Computed values

In experiments on K2Au4CdS4 (Ibam), the volume is 24.60 Å³/atom (diffraction). Within PET-MAD-S 1.6 (machine-learned potential), K$_2$Au$_4$CdS$_4$ (Ibam) is found to have a volume of 25.1 Å³/atom.

ordered KTa$_{0.5}$Nb$_{0.5}$O$_3$ (P4mm) (biaxial ε$_∥$ = -1.6%, (001) plane) was studied in GGA-PBE, where its volume equals 13.2 Å³/atom.

Measurements on GeO2 (P42/mnm) at ambient pressure find a volume of 9.26 Å³/atom (diffraction). Within MACE-MPA-0 (machine-learned potential), tetragonal GeO$_2$ (pressurized to 3 GPa) is found to have a volume of 9.6 Å³/atom.

In experiments on unstrained AlSb (F-43m), the volume is 28.86 Å³/atom (diffraction). AlSb (F-43m) (-3% uniaxial strain along [111]) was studied in PET-MAD-S 1.6 (machine-learned potential), where its volume equals 29.1 Å³/atom.

Within GGA-PBEsol, NaBiTi$_2$O$_6$ (R3) is found to have a volume of 11.6 Å³/atom.

As measured, unstrained AuBr (P42/ncm) has a volume of 28.02 Å³/atom (diffraction). P-AuBr (ε_[100] = -1.5%, uniaxial) was studied in PBE+D3(BJ), where its volume equals 27.2 Å³/atom.

Within r²SCAN, vacancy-ordered double perovskite Rb$_2$SnBr$_6$ (Fm$\bar{3}$m) (biaxial ε$_∥$ = -1.5%, (001) plane) is found to have a volume of 34.0 Å³/atom.

ordered In$_{0.8}$Al$_{0.2}$P$_{0.6}$As$_{0.4}$ (R3m) was studied in GFN1-xTB (tight binding), where its volume equals 25.6 Å³/atom.

PbGeCSi (Pm) was studied in GGA-PBEsol, where its volume equals 21.3 Å³/atom.

Within MACE-MPA-0+D3(BJ) (machine-learned potential), Si$_2$CO$_6$ (C2) is found to have a volume of 10.5 Å³/atom.

Within SevenNet-l3i5 (machine-learned potential), GeBiGaSe4 (I-4m2) (at 2 GPa) is found to have a volume of 24.6 Å³/atom.

BaSnO$_2$ (P4mm) was studied in GGA-PBE, where its volume equals 19.4 Å³/atom.

ordered TiW$_{0.5}$Mo$_{0.5}$Al$_6$ (I4/mmm) was studied in GGA-PBEsol, where its volume equals 15.1 Å³/atom.

WS$_3$ (P4/ncc) (pressurized to 6 GPa) was studied in GFN1-xTB (tight binding), where its volume equals 20.4 Å³/atom.

Within AM05, HfWC$_2$ (R$\bar{3}$m) is found to have a volume of 11.0 Å³/atom.

ordered W$_{0.25}$Mo$_{0.75}$S$_2$ (P$\bar{6}$m2) (biaxial ε$_∥$ = -0.5%, (0001) plane) was studied in GFN1-xTB (tight binding) (remark: doubtful: it relaxed to a cell whose proportions differ from the given one's by over 8%), where its volume equals 17.4 Å³/atom.